Computed values

## TaMoIn6 (P4/mmm), +0.5% biaxial strain in the (100) plane
DFT-PBE results
largest spin moment on one atom: 0.966 μB
energy relative to the unstrained cell: 0.462 meV/atom
mean in-plane stress, positive in tension: 0.688 GPa

## AsMnNa (P4/nmm)
DFT (LDA) results
largest spin moment on one atom: 3.046 μB
experiment: ordered moment = 4 μB (tetragonal Cu2Sb-type, powder, for Mn, neutron diffraction)

## CaAgVF6 (P-31c)
DFT (r2SCAN) results
largest spin moment on one atom: 1.850 μB

## CuO6V2 (P-1), biaxially strained by -1.5% in the (010) plane
DFT-PBE results
largest spin moment on one atom: 0.677 μB
experiment: unstrained CuO6V2 (triclinic, P-1): ordered moment = 0.7 μB (for Cu, 0 K, powder neutron diffraction with NMR extrapolation)

## Co3F8Li4O (Cm), biaxially strained by +2% in the (100) plane
hybrid DFT (HSE06) results
largest spin moment on one atom: 2.667 μB

## CrN2Nb (P4/mmm), ε_[100] = -3%, uniaxial
hybrid DFT (HSE06) results
largest spin moment on one atom: 2.928 μB

## Mn2Ni2O9Ta2 (P-3c1)
PBE+U results
largest spin moment on one atom: 4.580 μB

## ordered MnSe0.5Te0.5 (P-6m2), +1.6% (0001) biaxial strain, out-of-plane dimension fixed
DFT-PBE results
largest spin moment on one atom: 3.940 μB
energy relative to the unstrained cell: 2.880 meV/atom
mean in-plane stress, positive in tension: 1.781 GPa

## F4KNaNi (I4mm)
PBE+U results
largest spin moment on one atom: 1.877 μB

## CdCl2-type CoCl2 (R-3m)
DFT (LDA) results
largest spin moment on one atom: 2.402 μB
experiment: ordered moment = 3.15 μB (for Co, 4.2 K)

## CdMnTe2 (Cm)
DFT-PBEsol results
largest spin moment on one atom: 4.007 μB

## Pb2TiTaO6 (P4/mmm), +0.5% uniaxial strain along [100]
TPSS results
remark: doubtful
largest spin moment on one atom: 0.440 μB